First-principles data

| Crystal | Space group | System | Method | Calculated direct gap Eg,dir [eV] | lab value |
|---|---|---|---|---|---|
| Li₂CaSi | F4̄3m | - | B3PW91 | 1.907 | - |
| RaMgPH | P3m1 | in the RaMgAsH lattice | mTASK | 3.816 | - |
| AuBiOSe | P4/nmm | - | r2SCANh | 1.230 | - |
| Ga₂Se₃ | I4₁md | (001) in-plane biaxial strain of +2.4% | evGW0@r2SCAN | 3.296 | unstrained Ga2Se3 (α, sphalerite, F-43m): smallest direct gap 2.1 eV |
| ordered In₀.₄Ga₀.₂Al₀.₄P | I4̄m2 | [110]–[001] shear strain: +2.25% | vdW-DF-cx | 1.439 | - |
| RbMgP | P4/nmm | - | SCAN | 2.126 | - |
| ordered In₀.₆Al₀.₄Sb | Imm2 | - | sX-LDA | 0.541 | - |
| wurtzite CdSe | P63mc | - | mBJ | 1.963 | band gap 1.74 eV (hexagonal) |
| YNbO₄ | Cmc2₁ | in the LaNbO₄ lattice | TM | 3.224 | unstrained YNbO4 (C2/c): band gap 4.1 eV |
| kesterite Cu₂ZnSnSe₄ | I4̄ | at p = 3 GPa | HISS+SOC | 1.192 | Cu2ZnSnSe4 (I-4) at ambient pressure: band gap 1.0 eV (direct) |
| AlB₂N₃ | P6₃mc | - | LDA | 5.059 | - |
| ScInAl2N4 | R3m | - | r2SCAN | 2.834 | - |
| MgGa₂Se₂Te₂ | P1 | - | DD-RSH-CAM | 2.695 | - |
| B3 BeTe | - | -1% strain applied along the [001] axis | LDA+SOC | 3.213 | unstrained BeTe (F-43m): smallest direct gap 4.1 eV (298 K) |
| Mg₂Cd₄SeTe₅ | P3m1 | - | GAM | 0.595 | - |
| SrAl₂S₄ | I422 | (110) in-plane biaxial strain of -1.6% | GW (G0W0@r2SCAN) | 5.704 | - |
| KAgF₆ | R3̄m | - | HSE06 | 3.480 | - |
| AgCd₂AlTe₄ | I4̄2m | at p = 1.5 GPa | HSEsol | 1.897 | - |
| Y₂CBr₂ | R3̄m | [112̄0]–[0001] shear strain: +3.6% | DD-RSH-CAM | 1.933 | - |
| SrTe | P6₃/mmc | uniaxial ε_[112̄0] = +2.4%, ε⊥ = 0 | r2SCAN | 2.542 | unstrained SrTe (Fm-3m): smallest direct gap 3.6 eV (optical spectroscopy) |
| Mg3HgS4 | P-43m | -2.25% uniaxial strain along [001] | DD-r2SCANH | 3.497 | - |
| RbC₂N₂Br | C2/m | -2.25% biaxial (001) strain at constant perpendicular cell length | GW (G0W0@HSE06) | 8.794 | - |
| ordered Mg₀.₅Cd₀.₅Te | P4̄m2 | at p = 1 GPa | M05 | 3.481 | - |
| CsBe4P3 | P4/mmm | - | HSE06 | 1.568 | - |
| Sr2STe | P4/mmm | on the lattice of Ba2STe | DD-PBE0 | 3.399 | - |
| ordered Cd₀.₂Hg₀.₄Zn₀.₄Te | R3m | - | DD-r2SCANH+SOC | 0.652 | - |
| K4OBrI | I4mm | - | HSE06 | 2.342 | - |
| AlSiCN | P3m1 | uniaxial ε_[112̄0] = -2.4%, ε⊥ = 0 | HSE06 | 5.438 | - |
| Sc₂Si₄O₁₁ | P1̄ | in the Al₂Si₄O₁₁ lattice | HSE06+D3(BJ) | 6.087 | - |
| M-type LuTaO₄ | C2/c | (001) in-plane biaxial strain of -2.4% | HSE06 | 5.697 | - |
| RbIF₆ | R3̄m | - | HSE06 | 5.272 | - |
| ordered CaS₀.₅Se₀.₅ | P4/mmm | - | SCAN | 2.662 | - |